DFT results

Bi2PdSrO6 in #146, bismuth-site antimony (site 2 of 2), sublattice concentration 1/8; DFT (r2SCAN) (remark: doubtful: the cells may differ in a second way, such as a distortion that only some of them made, so their differences needn't come from the stated change); substitution energy 0.06 eV
Ga5Rh2Ba in #12; MACE-MPA-0 (machine-learned potential); volume 20.2 Å³ per atom
K2NiF4-type CoK2F4 in #139, (0 0 1) surface plane, 6.5-Å-thick slab; DFT (LDA); net moment 0.43 μB per atom
Hf2IrSi2 in P4/mbm; DFT-PBEsol; lowest optical phonon at the zone centre (negative if imaginary) 89.92 cm⁻¹
Li4Sr3Si2N6 in C2/m, neutral Sr vacancy (16-fold site), 45-atom cell; DFT-PBEsol (remark: doubtful: the moment doesn't fit the electron count, so bands are partly filled on this k-mesh); net spin moment of the cell 0.969 μB; largest spin moment on one atom 0.078 μB
PdPtSi2 in #26, (0 1 0) surface plane, 6.0-Å-thick slab; PET-MAD-S 1.6 (machine-learned potential); surface energy 2.01 J/m²
Al2GaInB2Sb6 in #5; LAK (remark: doubtful: it includes the strain energy of another functional's geometry); energy of mixing from InAlBSb3 and GaAlBSb3 in the Imm2 structure 5.690 meV/atom
NbSn3TiS10 in #156; DFT (LDA); density of states within about 0.4 eV of the Fermi level 0.234 states/eV per atom
Mo3S2SeTe3 in #8, 2D sheet, 1-layer-thick film; hybrid DFT (HSE06) (remark: doubtful); electron affinity 4.07 eV
SrTeV2O8 in #12; PET-OMat-S (machine-learned potential); volume 16.5 Å³ per atom [expt.: SrTeV2O8 (P-1): volume = 14.86 Å³/atom (293 K, diffraction)]
NiRuSi, film, in (001) orientation,, around 10 Å in thickness, indices relative to the ordered structure's axes, outermost Ni exchanged for Pd; HISS; density of states within about 0.2 eV of the Fermi level 0.375 states/eV per atom
CaGe3 in #139, (1 0 0) surface plane, 7.6-Å-thick slab; DFT-PBEsol; work function 3.66 eV